Computed values

Measurements on PtIn2 (Fm-3m) find a volume of 21.37 Å³/atom (diffraction). At the PET-MAD-S 1.6 (machine-learned potential) level, CaF2-type PtIn2 shows an average volume per atom of 21.9 A^3/atom.

According to LDA, Ta6WSi7 (C2/m) has an average volume per atom of 15.4 A^3/atom.

At the PBEsol level, Hf2TiMoC4 (C2/m) (-1.5% uniaxial strain along [010]) shows an average volume per atom of 11.0 A^3/atom.

At the GFN1-xTB (tight binding) level, Al4As3Sb (R3m) (+2% biaxial strain in the (0001) plane) shows an average volume per atom of 23.1 A^3/atom.

According to r2SCAN, Cu3PS3 (R3c) has an average volume per atom of 17.4 A^3/atom.

At the SevenNet-0 (machine-learned potential) level, Na4IrO4 (I4/m) (under uniaxial strain of -2.4% in the [110] direction) shows an average volume per atom of 14.0 A^3/atom.

At the PBE level, Nd5Pr3Ni2Cd2 (F-43m) shows an average volume per atom of 28.4 A^3/atom.

At the PBEsol level, PtAu (Fd-3m) shows an average volume per atom of 16.0 A^3/atom.

At the PET-OMAD-S (machine-learned potential) level, wurtzite Si0.5Ge0.5 (P63mc) (under uniaxial strain of -1.2% in the [11-20] direction) shows an average volume per atom of 21.0 A^3/atom.

Experimentally, In2Te5 (C2/c) has a volume of 35.19 Å³/atom (diffraction). According to PBE, diindium pentatelluride (I4/m) has an average volume per atom of 36.7 A^3/atom.

According to GFN1-xTB (tight binding), RuCo2NiSi8 (R3m) has an average volume per atom of 14.6 A^3/atom.

At the r2SCAN level, ordered SnS0.5Se0.25Te0.25 (C2/m) (+1% (100) biaxial strain) shows an average volume per atom of 27.3 A^3/atom.

At the MACE-MPA-0 (machine-learned potential) level, YSc2In2N5 (R-3m) (+1% (11-20) biaxial strain) shows an average volume per atom of 12.9 A^3/atom.

According to r2SCAN, Ge3Si (P-6m2) (-1.5% uniaxial strain along [0001]) has an average volume per atom of 21.8 A^3/atom.

According to MACE-MPA-0 (machine-learned potential), ordered CaSe0.25Te0.75 (P-4m2) has an average volume per atom of 37.7 A^3/atom.

According to PET-OMAD-S+D3(BJ) (machine-learned potential), MgCdPI (P3m1) (-0.5% (0001) biaxial strain) has an average volume per atom of 28.6 A^3/atom.